Compound; Space group; System; Functional; Remark; Result; measured
SrBe2As2; P-3m1; -; HSE12; -; "theoretical E_g^dir 1.922 eV; hole effective mass (harmonic mean over directions) 0.232 m_e"; -
Ti2ZrSe3H3I3; Cm; -; r²SCAN+D3(BJ); -; atomic volume 19.3 Å^3/atom; -
SnInPd; Cmmm; -; GGA-PBEsol; -; "lowest q = 0 optical phonon frequency ν_opt (minus sign if imaginary) 64.42 cm⁻¹; dimensionless electron–phonon coupling λ_el-ph 0.500; conduction-electron mean free path at room temperature 7.180 nm"; -
Rb2PN5; Fmmm; -; r²SCAN+D3(BJ); -; "⟨ε_∞⟩ 2.708; n_avg (long-wavelength limit, mean over directions) 1.646"; -
ordered Hf0.5Zr0.5SeTe; P-3m1; +0.5% (0001) biaxial strain; rVV10; -; lowest q = 0 optical phonon frequency ν_opt (minus sign if imaginary) 21.99 cm⁻¹; -
Au2YBa; P4/mmm; in the BaCaAu2 lattice; HSE06 hybrid DFT; -; theoretical E_gap 0.00 eV; -
laitakarite (Bi4Se3); -; +3% (0001) biaxial strain; GFN1-xTB (tight binding); -; atomic volume 27.8 Å^3/atom; unstrained Bi4Se3 (R-3m): volume = 30.08 Å³/atom (diffraction)
ordered MgSe0.5Te0.5; I-42d; -0.75% (100) biaxial strain; r2SCAN meta-GGA; -; "unit-cell parameter c 12.26 Å; mass density 3.584 g cm⁻³; mean nearest-neighbour distance 2.632 Å; smallest first-neighbour distance of selenium 2.582 Å; maximum distance from Se to its first-shell neighbors 2.584 Å; lattice strain perpendicular to the (100) planes 0.996 %"; -
TiNbSi; I4/mmm; -; r2SCAN meta-GGA; -; atomic volume 15.7 Å^3/atom; -
Sn3NO4F3; R3; -; SevenNet-l3i5 (machine-learned potential); without LO-TO splitting; top zone-centre optical mode 1268 cm⁻¹; -
BaPbLu4O8; Amm2; +1.5% biaxial strain in the (001) plane; r2SCAN meta-GGA; -; "unit cell dimension a 11.39 Å; unit cell dimension b 3.395 Å; unit-cell parameter c 10.86 Å; mass density 9.273 g cm⁻³; mean nearest-neighbour distance 2.264 Å; smallest first-neighbour distance of lead 2.393 Å"; -
Cu4Zr6TiSc; I4mm; -1.2% (001) biaxial strain; r2SCAN meta-GGA; -; "electronic density of states near the Fermi level (within about 0.4 eV) 0.679 states/eV per atom; strain energy E_s 2.412 meV atom⁻¹; mean biaxial stress (tension positive) -1.704 GPa"; -